Calculated properties

Formula  Space group  lab value  Method  Remark  Result
tetragonal Zr₂GaSb₃  P4̄m2, tetragonal  -  r²SCAN-L  -  D(E) averaged from about 0.2 eV below to about 0.2 eV above E_F 0.359 states/eV per atom
hexagonal LaSiAl  P6₃/mmc, hexagonal  -  r2SCAN meta-GGA  -  mean atomic volume 23.1 Å³/atom
monoclinic Ba₂ZnO₂Br₂  C2/m, monoclinic  -  r²SCAN+D4  doubtful: it includes the strain energy of another functional's geometry  ΔE_f -2.50 eV atom⁻¹
monoclinic InAl₃As₄  Pm, monoclinic  -  GLLB-SC  -  effective mass of electrons 0.32 m_e
hexagonal Cr₃N  P6̄m2, hexagonal  -  HISS  doubtful  lowest zone-center optical phonon frequency (negative if imaginary) 86.11 cm-1
YOF  P4/nmm  YOF (R-3m): volume 13.10 Å³/atom (diffraction)  r2SCAN meta-GGA  -  mean atomic volume 11.6 Å³/atom
tetragonal Ta₄WTi  P4/mmm, tetragonal  -  r2SCAN meta-GGA  -  density ρ 15.15 g/cm³; average nearest-neighbor distance ⟨d_NN⟩ 2.816 Å; cell parameter a 3.250 Å; unit-cell edge length c 9.912 Å; mean distance between the titanium site and the 8 closest atoms 2.838 Å
tetragonal ZnAlBO₄  I4̄, tetragonal  -  r2SCAN meta-GGA  -  total (electronic + ionic) dielectric constant 6.7